Computed values

compound; space group; case; functional; remark; result; lab value
demicheleite-(I) (BiIS); -; uniaxial strain ∥ [100]: -3%; HSE06@PBE; -; calculated E_g^dir 2.492 eV; unstrained BiIS (Pnma): smallest direct gap = 1.63 eV (room-temperature photoluminescence peak)
thortveitite-type O7Sc2Si2; -; (001) biaxial strain, ε = +1%; GGA-PBEsol; -; effective mass of electrons 2.00 mₑ; -
MoS4W; R3m, rhombohedral; uniaxial strain ∥ [1-100]: +1.5%; GFN1-xTB (tight binding); doubtful: it relaxed to a cell whose proportions differ from the given one's by over 8%; V/N 17.3 Å^3/atom; -
delta-H2Ti; Fm-3m, cubic; -; GGA-PBE; -; enthalpy of formation -0.49 eV per atom; formation enthalpy = -144 kJ/mol (cubic, 298 K)
CuIn5S4Se4; Cmm2, orthorhombic; uniaxial strain ∥ [010]: -4.5%; r²SCAN; -; V/N 25.9 Å^3/atom; -
Cu3Ni3Sn2; R-3m, rhombohedral; under 10 GPa; GGA-PBEsol; -; DOS within ~0.2 eV of E_F 0.439 states/eV per atom; -
alpha-CW; -; under 8 GPa; PET-MAD-S 1.6 (machine-learned potential); -; V/N 10.3 Å^3/atom; CW (P-6m2) at ambient pressure: volume = 10.38 Å³/atom (300 K, diffraction)
GaN4Sc3; P-6m2, hexagonal; -; GGA-PBE; -; V/N 13.0 Å^3/atom; -
BiNaS2; R-3m, rhombohedral; -; GW (G0W0 from PBE); -; calculated E_g^dir 2.287 eV; BiNaS2 (alloy, Fm-3m): band gap = 1.4 eV (nanostructure, optical absorption)
AsLa2O2; I4/mmm, tetragonal; -; SevenNet-l3i5 (machine-learned potential); -; compression modulus 54 GPa; -
Co4HfSi4V; Cmmm, orthorhombic; -; GGA-PBE; -; calculated bandgap 0.00 eV; -
Pb5Se4Te; C2/m, monoclinic; under 0.5 GPa; HSE; -; calculated bandgap 0.89 eV; -
YSc3AlN5; Cm; -0.5% biaxial strain in the (010) plane; GGA-PBEsol; doubtful; maximum first-shell N–neighbour separation r_max 2.342 Å; -
GeLa; Pnma, orthorhombic; -; WC; -; DOS within ~0.2 eV of E_F 0.875 states/eV per atom; -
EuNaZn2; P4/mmm, tetragonal; -; GGA-PBE; -; V/N 25.0 Å^3/atom; -
BiSbW; Pmn2_1, orthorhombic; -; GGA-PBE; -; DOS within ~0.2 eV of E_F 0.534 states/eV per atom; -